ordered GeSe₀.₅Te₀.₅ (space group R3̄m)
functional: GGA-PBE
cell parameter a: 4.131 Å
c-axis length: 20.18 Å
crystallographic density Dx: 5.877 g/cm³
average nearest-neighbour interatomic distance: 2.888 Å

ordered In₀.₅Ga₀.₅P₀.₅Sb₀.₅ (space group Pmm2), (001)-plane biaxial strain: -2.4%
functional: GGA-PBE
cell parameter a: 4.153 Å
lattice constant b: 4.216 Å
c-axis length: 6.251 Å
crystallographic density Dx: 5.117 g/cm³
average nearest-neighbour interatomic distance: 2.533 Å
minimum first-shell distance around Sb: 2.637 Å

TaRuCuCo (space group Pmmm), at 7.5 gigapascals
functional: GGA-PBE
cell parameter a: 3.845 Å
lattice constant b: 3.517 Å
c-axis length: 3.856 Å
crystallographic density Dx: 12.88 g/cm³
average nearest-neighbour interatomic distance: 2.605 Å
average distance from the Cu site to its 12 nearest neighbors: 2.646 Å

ordered In₀.₅Ga₁.₅O₃ (space group Cm), at 6 gigapascals
functional: GGA-PBEsol
remark: doubtful
cell parameter a: 11.13 Å
maximum first-shell bond length around gallium: 2.075 Å
volume change: -9.429 %

BaMnSb₂ (space group I4/mmm), +1.5% [110] uniaxial strain
functional: GGA-PBE
cell parameter a: 4.497 Å
c-axis length: 24.50 Å
crystallographic density Dx: 5.845 g/cm³
average nearest-neighbour interatomic distance: 3.057 Å
minimum first-shell distance around Mn: 2.741 Å
maximum first-shell bond length around manganese: 2.741 Å
experimental value: unstrained BaMnSb2 (I4/mmm): a = 4.53, c = 24.34 Å (diffraction)

HfSiO4 (space group Cmmm), +2.4% biaxial strain in the (100) plane
functional: GGA-PBE
cell parameter a: 6.288 Å
lattice constant b: 6.721 Å
c-axis length: 3.043 Å
crystallographic density Dx: 6.988 g/cm³
average nearest-neighbour interatomic distance: 1.872 Å
minimum first-shell distance around Si: 1.767 Å
experimental value: unstrained HfSiO4 (hafnon, zircon type, I41/amd): density 7 g/cm³

Fe₂CoNi (space group P4/mmm), (001)-plane biaxial strain: -0.75%
functional: GGA-PBE
cell parameter a: 2.886 Å
c-axis length: 5.518 Å
crystallographic density Dx: 8.285 g/cm³
average nearest-neighbour interatomic distance: 2.461 Å
minimum first-shell distance around Co: 2.458 Å
maximum first-shell bond length around cobalt: 2.886 Å

BaSrPt2O6 (space group P-6m2), at 7.5 GPa
functional: r²SCAN
cell parameter a: 5.418 Å
c-axis length: 5.407 Å
crystallographic density Dx: 8.591 g/cm³
average nearest-neighbour interatomic distance: 2.161 Å
minimum first-shell distance around Sr: 2.710 Å
maximum first-shell bond length around strontium: 2.710 Å

ordered Au₃Sn₀.₅Ge₀.₅ (space group Pmm2), (001)-plane biaxial strain: -0.8%
functional: GGA-PBEsol
cell parameter a: 4.802 Å
lattice constant b: 5.857 Å
c-axis length: 5.058 Å
crystallographic density Dx: 16.03 g/cm³
average nearest-neighbour interatomic distance: 2.883 Å
minimum first-shell distance around Sn: 2.929 Å

Zn3SO2 (space group Cmc21)
functional: GGA-PBE
cell parameter a: 10.44 Å
lattice constant b: 5.970 Å
c-axis length: 5.619 Å
crystallographic density Dx: 4.936 g/cm³
average nearest-neighbour interatomic distance: 2.071 Å
minimum first-shell distance around Zn: 2.017 Å

Sn4SeTe3 (space group P4/mmm), -4.5% biaxial strain in the (001) plane
functional: GGA-PBEsol
cell parameter a: 4.189 Å
c-axis length: 12.48 Å
crystallographic density Dx: 7.103 g/cm³
average nearest-neighbour interatomic distance: 2.964 Å
minimum first-shell distance around Te: 2.962 Å
maximum first-shell bond length around tellurium: 3.254 Å

PdCo₂Ni (space group P2₁/m), (100)-plane biaxial strain: +1%
functional: GGA-PBEsol
cell parameter a: 5.055 Å
lattice constant b: 2.595 Å
c-axis length: 7.134 Å
crystallographic density Dx: 10.04 g/cm³
average nearest-neighbour interatomic distance: 2.447 Å
minimum first-shell distance around Ni: 2.489 Å